First-principles data

wurtzite aluminium nitride
functional: DFT (r2SCAN)
volume: 10.4 Å³/atom
measured: volume = 10.43 Å³/atom (diffraction)

KLuS2 (potassium lutetium sulfide) (R-3m), -3% isotropic strain within the (10-10) plane
functional: DFT (PBEsol)
volume: 22.9 Å³/atom
measured: unstrained KLuS2 (R-3m): volume = 24.61 Å³/atom (301 K, diffraction)

Al6PAs3Sb2 (P3m1)
functional: MACE-MPA-0 (machine-learned potential)
volume: 19.6 Å³/atom

NbMoN2 (P3m1)
functional: DFT (PBEsol)
volume: 12.3 Å³/atom

TaNb2C3 (Immm), -1% isotropic strain within the (001) plane
functional: DFT-LDA
volume: 10.7 Å³/atom

PdNi2 (P-3m1)
functional: EAM (force field)
volume: 12.5 Å³/atom

KSn2PCl6 (P4/mmm)
functional: DFT (PBEsol)
volume: 29.8 Å³/atom

Fe2Co2PtNi7 (Pmm2), +3% isotropic strain within the (001) plane
functional: DFT (PBE)
volume: 11.7 Å³/atom